compound	space group	system	functional	remark	result	observed
SrCuO2	Cmcm	+3.38% shear strain between [001] and [100]	DFT (LDA)	-	density of states within about 0.2 eV of the Fermi level 0.170 states/eV per atom	-
Ba2AgPd3Al4	P-4m2	-	DFT (PBEsol)	-	volume 21.2 Å³/atom	-
Y2GaAl4Si	Amm2	-	PET-OMat-S (machine-learned potential)	-	volume 19.2 Å³/atom	-
Sc2C2N4O	C2/c	-	DFT (r2SCAN)	doubtful	hole mass (harmonic mean over directions) 1.506 m_e	-
ordered In0.5Al1.5SeTe2	Imm2, No. 44	-	DFT (r2SCAN)	-	density of states within about 0.2 eV of the Fermi level 0.428 states/eV per atom	-
NbTiC	P3m1, No. 156	P3m1 order with 25% unlike pairs	hybrid DFT (HSE06)	doubtful: it includes the strain energy of another functional's geometry	energy relative to the P-3m1 order with 12% unlike pairs 13.41 meV/atom	-
LaAu4Al3	P4/mmm	-	hybrid DFT (HSE06)	-	volume 20.0 Å³/atom	-
Al2Ga3In2P7	R3m, No. 160	-	MACE-MPA-0 (machine-learned potential)	-	volume 22.4 Å³/atom	-
Ni2Ir3Fe	Cmmm, No. 65	-	DFT (PBEsol)	-	magnetic moment 0.43 μB/atom	-
Ga2SrTe4	Cccm, No. 66	-	AM05	-	volume 33.0 Å³/atom	volume = 32.54 Å³/atom (diffraction)
Co3PtNb2	R-3m, No. 166	-	DFT (LDA)	doubtful: the average over energy may be far from the value at the Fermi level itself, and can even change the other way	density of states within about 0.2 eV of the Fermi level 1.505 states/eV per atom	-
In3Ni2Co	P-3m1, No. 164	-	DFT (r2SCAN)	-	transverse speed of sound in a polycrystal 2.300 km/s; elastic Debye temperature 309.0 K	-
Cu2MgGeS2Se2	C2	-	HSE12	-	computed band gap 2.08 eV	-
CrMgRbCsH6	P3m1, No. 156	spins alternating (0001) planes	DFT (PBEsol)	-	largest spin moment on one atom 1.510 μB; energy relative to the ferromagnetic start -0.93 meV per Cr atom	-
Cr3Co	Pm-3n	-	hybrid DFT (HSE06)	doubtful	volume 11.1 Å³/atom	-
FeRb2Se2O6	R-3m, No. 166	-	DFT (r2SCAN)	without LO-TO splitting	highest zone-center phonon 787 cm-1	-
β-quartz silicon dioxide	-	-1.6% uniaxial strain along [0001]	DFT (r2SCAN)	-	volume 13.6 Å³/atom	unstrained SiO2 (P6222): volume = 13.23 Å³/atom (diffraction)
WTi8	I4/mmm, No. 139	on the lattice of V8W	DFT (PBEsol)	-	density of states within about 0.2 eV of the Fermi level 1.460 states/eV per atom; elastic constant C11 -200.8 GPa; elastic constant C12 695.3 GPa; elastic constant C13 218.7 GPa; elastic constant C33 283.3 GPa; elastic constant C44 42.67 GPa	-
Ag2Mn3Cu	Pm, No. 6	-	GAM	-	density of states within about 0.2 eV of the Fermi level 0.513 states/eV per atom; spin polarisation near the Fermi level 8.63 %; largest spin moment on one atom 3.847 μB	-
KLaRu2O6	P4/mmm	-	LAK	doubtful: it includes the strain energy of another functional's geometry	formation energy -2.01 eV/atom	-
C7H3F2N	P2_1/m, No. 11	-	DFT (LDA)	-	electron effective mass 2.33 m_e	-
In4Cu9	P-43m, No. 215	at 7.5 GPa	DFT (r2SCAN)	-	volume 13.7 Å³/atom	-
Sn2VTiS8	P-3m1, No. 164	-2.4% biaxial strain in the (0001) plane	HSE06+D3(BJ)	-	magnetic moment 0.08 μB/atom	-
Nb4Mo3Ni2	P-3m1	-0.75% uniaxial strain along [1-100]	SevenNet-l3i5 (machine-learned potential)	-	volume 15.9 Å³/atom	-